DFT results

As measured, Al0.5Ga0.5N (alloy, P63mc) has an electron mobility of 33.6 cm²/(V s) (film, doped, 1.4e+18 carriers per cm³, 295 K, Hall mobility, van der Pauw Hall effect). As measured, Al0.5Ga0.5N (alloy, wurtzite, P63mc) has a hole mobility of 2.7 cm²/(V s) (film, 2.2e+17 carriers per cm³, p-type, Mg-doped, on AlN/sapphire template). At the PBEsol on HSE06 bands + SOC level, CuAu-ordered GaAlN<sub>2</sub> (-0.5% biaxial strain in the (001) plane) shows a μ<sub>e</sub>,⊥(300 K) along the strain-plane normal of 906.3 cm²/Vs, a μ<sub>p</sub> at room temperature (isotropic average) of 68.34 cm²/Vs, a mean μ<sub>p</sub> within the strained plane at room temperature of 73.26 cm²/Vs and a mobility of holes along the normal to the strained plane at room temperature of 58.51 cm²/Vs.
According to PBEsol on HSE06 bands + SOC, Li2ZrN2 [P-3m1] (+0.8% biaxial strain in the (0001) plane) (remark: doubtful) has a μ<sub>e</sub>,⊥(300 K) along the strain-plane normal of 6.916 cm²/Vs.
According to PBEsol on HSE06 bands + SOC, B<sub>2</sub>AsSb [P-4m2] (+3% biaxial strain in the (100) plane) (remark: doubtful) has a μ<sub>e</sub>,⊥(300 K) along the strain-plane normal of 337.1 cm²/Vs, a μ<sub>p</sub> at room temperature (isotropic average) of 2795 cm²/Vs, a mean μ<sub>p</sub> within the strained plane at room temperature of 1606 cm²/Vs and a mobility of holes along the normal to the strained plane at room temperature of 5174 cm²/Vs.
According to PBEsol on HSE06 bands + SOC, GeC [R-3m] (-1.2% biaxial strain in the (0001) plane) (remark: doubtful) has a μ<sub>e</sub>,⊥(300 K) along the strain-plane normal of 704.5 cm²/Vs, a μ<sub>p</sub> at room temperature (isotropic average) of 555.4 cm²/Vs, a mean μ<sub>p</sub> within the strained plane at room temperature of 780.5 cm²/Vs and a mobility of holes along the normal to the strained plane at room temperature of 105.2 cm²/Vs.